Simulation summary

GaAlAs2 [Pmn21], Sn_Ga center, substitution level 1/8 by AM05 → computed largest eigenvalue gap in the neighborhood of the Fermi level 0.756 eV, computed energy of the lowest unoccupied state relative to the highest occupied state 0.000 eV
Mg2CdZnO4 [P1], V_O (q = 0) center (site 6 of 8), 32-atom cell, μ_i = μ_i(pure element) by MACE-MPA-0+D3(BJ) (machine-learned potential) → defect formation enthalpy ΔH_f 5.3 eV
Sb3AsSe3 [R3m], S substituting for As, 1 in 4 by LDA → computed energy of the lowest unoccupied state relative to the highest occupied state 0.000 eV
thortveitite-type cadmium pyroarsenate by MACE-MPA-0 (machine-learned potential) → ΔH_f -1.4 eV/atom
Cu2O (cuprous oxide) [Pn-3m], (111) slab, 5.0 Å thick film by GGA-PBE → electron affinity 4.4 eV [experiment: Cu2O (cuprite, Pn-3m): electron affinity = 3.2 eV]
(11-20)-oriented anti-CdCl2-type cesium oxide surface, 10.3 Å thick film by r²SCAN → electron affinity 1.1 eV [experiment: Cs2O (R-3m): electron affinity = 0.6 eV (approximate)]
Li2TiF6 [P42/mnm] by GGA-PBE → a-axis length 4.719 Å, lattice constant c 9.059 Å [experiment: a = 4.63 Å (trirutile)]
TiSiC2 [P3m1], P substituting for C (site 8 of 8), 1 in 24 by GGA-PBEsol (remark: doubtful: it includes the strain energy of another functional's geometry) → substitution energy E_sub -0.3 eV
InGaN2 [P3m1] by GGA-PBE → a-axis length 3.398 Å, lattice constant c 5.561 Å
antifluorite potassium selenide [Fm-3m] by LDA → bulk modulus B_0 21 GPa
(001)-oriented rutile hafnium oxide surface [P42/mnm], 8.0 Å thick film by GGA-PBE → computed smallest valence-to-conduction band gap at the same k-point 3.246 eV [experiment: bulk HfO2 (phase not stated): smallest direct gap = 5.9 eV]
Ni3Al5 [P4/mmm], Au_Ni center (site 2 of 3), 16.7% Au-doped by GGA-PBEsol → a-axis length 3.895 Å, lattice constant c 7.018 Å, average distance from the dopant site to its 12 nearest neighbors 2.792 Å, volume change per atom 4.600 %